Computed values

At the LDA (VWN) level, Sn₂S₂SeTe in P3m1 (+1% uniaxial deformation along [11̄00]) shows a computed band gap of 0.00 eV.
At the GGA-PBEsol level, K₂TiWN₄ in I4̄ shows a computed band gap of 1.98 eV.
At the B1WC level, ordered AlP₀.₆₂₅Sb₀.₃₇₅ in Pm (under biaxial strain of +2.25% in the (010) plane, other dimensions fixed) shows a computed band gap of 1.18 eV.
At the r²SCAN level, ordered W₀.₅Mo₀.₅Ge₂ in C2/m shows a computed band gap of 0.00 eV.
At the rVV10 level, Ti2Pt2S3Se5 in Pm shows a computed band gap of 0.00 eV.
At the HSEsol level, WPtAg in P4/nmm (-2.4% biaxial strain in the (001) plane) shows a computed band gap of 0.00 eV.
According to r²SCAN, Ge₂Si in I4₁/amd has a computed band gap of 0.71 eV.
According to HSE, Hf₂NbV₅S₁₂ in P1 (+2.4% isotropic strain within the (001) plane) has a computed band gap of 1.35 eV.
According to HSE, Hf₂CAl in R3m has a computed band gap of 0.00 eV.
According to HSE03+SOC, Ba2Zn3Ag in R-3m has a computed band gap of 0.00 eV.
According to HSE, ordered Zn₀.₂Hg₀.₈Se in I4̄m2 has a computed band gap of 0.23 eV.
At the HSE06+D3(BJ) level, 1T-hafnium diselenide (-0.5% uniaxial deformation along [112̄0]) shows a computed band gap of 1.09 eV. As measured, unstrained HfSe2 (P-3m1) has a band gap of 1.1 eV.